Simulation summary

Q: What does BEEF-vdW give for Rb2ZnH4 (#139)?
A: The energy of formation is -0.07 eV per atom.

Task: estimate the BLYP result for Mn2B2Ge (Cmmm).
Answer: net moment 0.28 μB per atom

Q: What does AK13 give for MgPb3Se2Te2 (R3m)?
A: The hole mass (harmonic mean over directions) is 0.220 m_e.

Task: estimate the PET-OMat-S (machine-learned potential) result for GaVO4 (gallium vanadate) (#30).
Answer: volume 10.2 Å³ per atom

Task: estimate the r2SCAN+D3(BJ) result for C6H4BCl3N2Se (#12) (at 4.5 GPa).
Answer: lattice constant a 14.59 Å, lattice constant b 6.472 Å, lattice constant c 9.558 Å, density 2.502 g/cm³, mean distance to the nearest neighbour 1.339 Å and shortest distance from C to its first shell of neighbours 1.073 Å
In experiments on C6H4BCl3N2Se (C2/m), a = 15.302, b = 7.259, c = 10.037 Å (single crystal, single-crystal X-ray diffraction, on the paper's own axes).

Task: estimate the PBEsol result for Pt3Ni5 (#119).
Answer: net moment 0.58 μB per atom

Q: What does SCAN give for LaIr2Ga2 (P4/nmm)?
A: The theoretical band gap is 0.00 eV.

Q: What does r2SCAN+rVV10 give for C3H3BrN2O3 (#11) (+1% biaxial strain in the (001) plane)?
A: The volume is 11.6 Å³ per atom.

Task: estimate the r²SCAN result for a 2D slab of Hg6TeS3Se2 (+0.8% biaxial strain in its plane).
Answer: mean electron mass 0.24 electron masses

Q: What does r²SCAN give for Pd2AuCuSn4 (#164) (on the lattice of Co2AuCuSn4)?
A: The density of states within about 0.2 eV of the Fermi level is 0.317 states/eV per atom.

Task: estimate the r²SCAN result for HfGeSi2O8 (#143) (-0.8% biaxial strain in the (0001) plane).
Answer: hole mass (harmonic mean over directions) 2.406 m_e, energy relative to the unstrained cell 0.566 meV/atom and mean in-plane stress, positive in tension -0.341 GPa

Task: estimate the GW (G0W0@r2SCAN) result for C8H8OS2 (P-1) (+1% biaxial strain in the (001) plane).
Answer: theoretical smallest direct gap 4.103 eV

Q: What does PET-OMAD-S (machine-learned potential) give for MgTl2HfTe4 (P4/nbm)?
A: The highest zone-centre vibration of the computed cell is 269.6 cm⁻¹ and the energy relative to the I-42m order is 2.989 meV/atom.

Q: What does MACE-MPA-0 (machine-learned potential) give for YGe3 (#139) (on the lattice of YSi3)?
A: The elastic constant C44 is 60.28 GPa, the Poisson's ratio (Hill average) is 0.354, the longitudinal speed of sound in a polycrystal is 5.703 km/s, the transverse speed of sound in a polycrystal is 2.710 km/s and the elastic Debye temperature is 348.5 K.

Q: What does PBEsol give for InLuGe2O7 (#12) (on the lattice of InScGe2O7) (remark: doubtful: a control may not isolate what it is meant to, or may not be quite as described)?
A: The onset of strong absorption (10 per μm) is 4.474 eV.

Task: estimate the HSE06+BSE result for C2H8MgN2O4Te2 (#14) (at 8 GPa).
Answer: binding energy of the lowest direct exciton 0.764 eV and energy of the lowest bright exciton 2.525 eV

Q: What does PBEsol give for MgCdCoAs2O8 (P1) (+0.8% biaxial strain in the (001) plane)?
A: The net moment is 0.23 μB per atom.

Q: What does r2SCAN-L give for PrRuSi (#129) (on the lattice of PrNiSi) (remark: 4f moments left out)?
A: The density of states within about 0.2 eV of the Fermi level is 0.793 states/eV per atom and the largest spin moment on one atom is 0.008 μB.
Experimentally, unstrained PrRuSi (P4/nmm) has an ordered moment of 2.67 μB (for Pr, by neutron diffraction).

Q: What does MS1 give for Fe3Ni (#10) (+1% uniaxial strain along [100])?
A: The net moment is 2.17 μB per atom.

Task: estimate the HSE06 result for CsH5P2O8 (#2).
Answer: theoretical band gap 7.66 eV

Task: estimate the LDA result for TaSn2PtS8 (P2/m) (+1% biaxial strain in the (001) plane) (remark: doubtful: the average over energy may be far from the value at the Fermi level itself, and can even change the other way).
Answer: density of states within about 0.4 eV of the Fermi level 0.237 states/eV per atom

Task: estimate the r2SCAN50 result for SrCaLa2CoTe2O12 (R3).
Answer: largest spin moment on one atom 2.816 μB

Task: estimate the MN12-SX result for As2SSe2 (C2/m) (at 2 GPa).
Answer: theoretical band gap 1.28 eV
As measured, As2SSe2 (amorphous) at ambient pressure has an optical gap of 1.94 eV.

Q: What does SevenNet-0 (machine-learned potential) give for CaAu3Ni2 (#191)?
A: The lowest optical phonon at the zone centre (negative if imaginary) is 14.21 cm⁻¹.

Q: What does PBEsol give for Y2CoNi4Si3 (#115) (+2% uniaxial strain along [100], other dimensions held)?
A: The density of states within about 0.2 eV of the Fermi level is 0.826 states/eV per atom, the spin polarisation near the Fermi level is -21.32 %, the largest spin moment on one atom is 1.541 μB, the energy relative to the unstrained cell is 3.942 meV/atom and the uniaxial stress, positive in tension is 4.486 GPa.

Task: estimate the mBEEF result for In6AlSb3As4 (#160) (remark: doubtful).
Answer: density of states within about 0.4 eV of the Fermi level 0.480 states/eV per atom

Task: estimate the PET-OMAD-S (machine-learned potential) result for SnGe (#194).
Answer: volume 23.6 Å³ per atom

Q: What does LAK give for ScInAlN3 (#156) (+2.4% uniaxial strain along [0001], other dimensions held)?
A: The mean electron mass is 0.32 electron masses.

Q: What does RPA@r2SCAN give for Au3Sn (#225)?
A: The energy of formation is 0.02 eV per atom.

Task: estimate the r2SCAN+D3(BJ) result for PdO2F2 (#2) (+2.4% biaxial strain in the (100) plane, other dimensions held) (remark: doubtful).
Answer: hole mass (harmonic mean over directions) 3.410 m_e

Q: What does PBEsol give for Hf6AlGa (#187)?
A: The energy of formation is -0.25 eV per atom.

Q: What does LDA give for SiSe2 (P63/mmc)?
A: The volume is 19.5 Å³ per atom.
Measurements on SiSe2 (Ibam) find a volume of 28.28 Å³/atom (diffraction).